zinc tin sulfide (Zn3SnS4) [Pm-3m, No. 221] was studied in r2SCAN meta-GGA, where its V/N equals 18.2 A^3/atom. Within r2SCAN meta-GGA, manganese copper germanide (Mn5CuGe2) [Amm2, No. 38] is found to have a V/N of 14.2 A^3/atom. HgS [P3m1] was studied in r2SCAN meta-GGA, where its V/N equals 26.1 A^3/atom. Measurements on HgS (F-43m) find a volume of 25.05 Å³/atom (diffraction). Within r2SCAN meta-GGA, ordered Hf0.25Zr0.75Si2 [Pm, No. 6] is found to have a V/N of 16.6 A^3/atom. Within MACE-MPA-0+D3(BJ) (machine-learned potential), Br3OP [Pmn21, No. 31] is found to have a V/N of 32.1 A^3/atom. Experiment gives Br3OP (Pnma) a volume of 29.13 Å³/atom (diffraction). mercury gallium chloride (HgGaCl4) [P-1, No. 2] (-2.4% uniaxial strain along [100]) was studied in rev-vdW-DF2, where its V/N equals 26.7 A^3/atom. Within r2SCAN meta-GGA, calcium tin oxide (Ca2SnO4) [I4/mmm, No. 139] (at 16 GPa) is found to have a V/N of 12.5 A^3/atom. As measured, Ca2SnO4 (Pbam) at ambient pressure has a volume of 13.02 Å³/atom (diffraction). WTi3O8 [Immm] (+2.4% biaxial strain in the (001) plane) was studied in r2SCAN meta-GGA, where its V/N equals 11.1 A^3/atom. NaNCO [R3m] was studied in r2SCAN meta-GGA, where its V/N equals 13.9 A^3/atom. Experiment gives it a volume of 13.93 Å³/atom (diffraction). Within SevenNet-l3i5+D3(BJ) (machine-learned potential), orthorhombic GeN2Zn [Pna21, No. 33] is found to have a V/N of 11.5 A^3/atom. As measured, it has a volume of 11.40 Å³/atom (diffraction). Within DFT (PBEsol), TiAuTl2 [P4/mmm] is found to have a V/N of 19.9 A^3/atom. C7H3IN4 [P21, No. 4] (at 1.5 GPa) was studied in PET-OMAD-S+D3(BJ) (machine-learned potential), where its V/N equals 11.2 A^3/atom. Experimentally, C7H3IN4 (P21) at ambient pressure has a volume of 13.22 Å³/atom (100 K, diffraction). Al3Mo2Cu intermetallic [P4/mmm, No. 123] (+1% biaxial strain in the (001) plane) was studied in PET-OMAD-S (machine-learned potential), where its V/N equals 14.8 A^3/atom. MgZnLa2In2 intermetallic [Cmme, No. 67] was studied in r²SCAN+SOC, where its V/N equals 27.8 A^3/atom. C4H12F4O2Se2Sn2 [P-1, No. 2] (-2.4% uniaxial strain along [100]) was studied in HSE06+D3, where its V/N equals 12.2 A^3/atom. MgLaNi4 [F-43m] (+3% biaxial strain in the (001) plane) was studied in PET-OMAD-S (machine-learned potential), where its V/N equals 14.9 A^3/atom. bismuth lanthanum indium oxide (Bi2LaInO6) [R3, No. 146] was studied in MACE-MPA-0+D3(BJ) (machine-learned potential), where its V/N equals 15.8 A^3/atom. Within PET-OMAD-S (machine-learned potential), YPd2Zn [Pmma] is found to have a V/N of 18.2 A^3/atom. SSeW [Pm, No. 6] was studied in rev-vdW-DF2, where its V/N equals 19.3 A^3/atom. Within HSE06 hybrid DFT, VTa2NiSi4 [Pmm2] (at 3 GPa) is found to have a V/N of 13.7 A^3/atom. Within DFT (PBEsol), lutetium molybdenum oxide (LuMoO4) [I41/amd, No. 141] is found to have a V/N of 13.6 A^3/atom. magnesium oxide (MgO) [Fm-3m, No. 225] was studied in PET-OMat-S (machine-learned potential), where its V/N equals 9.6 A^3/atom. As measured, MgO (Fm-3m) has a volume of 9.35 Å³/atom (300 K, diffraction). Within r²SCAN+D3(BJ), C5H5N3O [P-1] (at 6 GPa) is found to have a V/N of 7.6 A^3/atom. Measurements on C5H5N3O (P-1) at ambient pressure find a volume of 9.62 Å³/atom (122 K, diffraction). Br2H2OSZr2 [Pm, No. 6] was studied in r²SCAN+D3(BJ), where its V/N equals 17.1 A^3/atom.